Simulation summary

According to MACE-MPA-0 (machine-learned potential), PbCdSe2 (space group P3m1) (remark: without LO-TO splitting) has a top zone-centre optical mode of 154 cm⁻¹. At the PET-OMAD-S (machine-learned potential) level, Y7In2Se3 (space group C2/m, No. 12) (-1.5% biaxial strain in the (001) plane) shows an E_strain of 3.281 meV/atom and a mean in-plane normal stress in the tension-positive convention of -1.341 GPa. According to GAM, Ba2DySbO6 (space group Fm-3m) has an average volume per atom of 16 A^3/atom. Experimentally, it has a volume of 14.98 Å³/atom (diffraction). According to r2SCAN meta-GGA, PdHg2 (space group C2/m, No. 12) has a DOS near EF (about ±0.2 eV) of 0.321 states/eV per atom. According to DFT (PBEsol), MgK2SnS4 (space group P-42m) has an E_f of -0.9 eV per atom. At the PET-OMat-S (machine-learned potential) level, CrNi3S4 (space group P-43m) shows an average volume per atom of 17 A^3/atom. At the MEAM (force field) level, omega-phase Ti (+1% uniaxial strain along [0001]) shows an E_strain of 0.457 meV/atom and a uniaxial stress (+ tensile, − compressive) of 1.125 GPa. At the GW (G0W0@PBE) level, Li3N (space group P6/mmm, No. 191) (+1.2% biaxial strain in the (0001) plane) shows a calculated band gap of 1.7 eV. In the lab, unstrained Li3N (P6/mmm) shows a band gap of 2.2 eV (300 K). At the HSE06 hybrid DFT level, LaY2Al3O9 (space group Cm, No. 8) shows an average volume per atom of 12 A^3/atom. According to PBEsol+DMFT, Cu2GaMnSe4 (space group Aem2) (remark: not the ground state) has a max. long-lived d moment (PM state) of 4.288 μ_B and a largest equal-time local magnetic moment of any d shell of 4.353 μ_B. At the DFT (PBEsol) level, Ru8GaGe2 (space group Immm) shows an average volume per atom of 14 A^3/atom. According to HSE06 hybrid DFT, Hg2Zn6SeSTe6 (space group Cm, No. 8) has a density ρ of 6.064 g/cm3, an average nearest-neighbor distance ⟨dNN⟩ of 2.583 Å, a lattice parameter b of 4.333 Å, a lattice parameter c of 7.499 Å, a conventional-cell β of 95.05 degrees and an average nearest-neighbor distance at the 4-coordinate Hg site of 2.691 Å. According to DFT (PBEsol), W2NiPt (space group Pmm2, No. 25) (at 2 GPa) has an average volume per atom of 14 A^3/atom. At the MACE-MPA-0 (machine-learned potential) level, Mo2As2P (space group Amm2, No. 38) shows a total energy minus that of the Imm2 configuration in which 30% of pairs are unlike of -87.09 meV/atom. At the evGW@r²SCAN level, C8H10N2 (space group P21/c, No. 14) (at 8 GPa) shows a calculated min. direct gap of 9.063 eV. At the MACE-MPA-0 (machine-learned potential) level, TiNbCo2Cu (space group Ama2) shows an average volume per atom of 14 A^3/atom. At the SevenNet-l3i5 (machine-learned potential) level, Ru2Ni3Ag3 (space group Pmm2) (remark: without LO-TO splitting) shows a top zone-centre optical mode of 225 cm⁻¹. According to optB88-vdW, C12H32N2Se9 (space group C2) has a calculated band gap of 1.6 eV. According to vdW-DF3-opt2, C8H19AlCl2N2 (space group P21, No. 4) (remark: doubtful) has a mh* (harmonic average over directions) of 6.147 m₀. According to DFT (PBEsol), KLaHf2O6 (space group Amm2, No. 38) has an a of 8.221 Å, a lattice parameter b of 5.746 Å, a lattice parameter c of 5.772 Å, a density ρ of 7.686 g/cm3, an average nearest-neighbor distance ⟨dNN⟩ of 2.177 Å and a shortest K–neighbor distance in the first coordination shell of 2.856 Å. At the HSE06 hybrid DFT level, Li2SiSe3 (space group Cmc21) shows a calculated min. direct gap of 3.507 eV and a median of the optical transition energies of 7.262 eV. At the HSE06 hybrid DFT level, Pd2AuSn (space group P4/mmm) (remark: doubtful: it relaxed to a cell whose proportions differ from the given one's by over 8%) shows a DOS near EF (about ±0.2 eV) of 0.311 states/eV per atom, an average electron speed at the Fermi level of 7.488 10⁵ m/s, a VRH shear modulus G of 27.90 GPa, an isotropic Young's modulus in the Voigt–Reuss–Hill (VRH) scheme of 78.76 GPa, a stiffness matrix element C11 of 211.7 GPa and a stiffness matrix element C12 of 81.03 GPa. According to WC, LaZr2Pb (space group Cmcm, No. 63) has an E_f of -0.3 eV per atom. At the r2SCAN meta-GGA level, Mo2NbGe2 (space group P4/mbm, No. 127) (remark: doubtful) shows a DOS near EF (about ±0.2 eV) of 0.799 states/eV per atom. At the MACE-MPA-0 (machine-learned potential) level, γ-TaNO (+0.8% biaxial strain in the (100) plane) shows an average volume per atom of 14 A^3/atom. Experimentally, unstrained TaNO (C2/m) has a volume of 13.51 Å³/atom (diffraction). At the DFT (PBEsol) level, NbRuCoGa (space group F-43m, No. 216) shows a net magnetization of 0.2 Bohr magnetons per atom. According to PET-OMAD-S (machine-learned potential), Sr2GePtO6 (space group Fm-3m, No. 225) has an average volume per atom of 12 A^3/atom. At the DFT (PBEsol) level, MoTaNb2W4 (space group C2/m, No. 12) shows an average volume per atom of 16 A^3/atom. At the DFT-LDA level, SbBSe (space group R-3m, No. 166) (+3% biaxial strain in the (0001) plane) shows a DOS near EF (about ±0.2 eV) of 0.150 states/eV per atom. According to r2SCAN meta-GGA, Ba5Ga5Sn (space group P-6m2) has an E_f of -0.6 eV per atom. According to HSE06 hybrid DFT, MgNbRh2 (space group Fm-3m, No. 225) has a calculated band gap of 0.0 eV. According to HSEsol+SOC, Ta2Cr (space group I4/mmm) has an average volume per atom of 15 A^3/atom.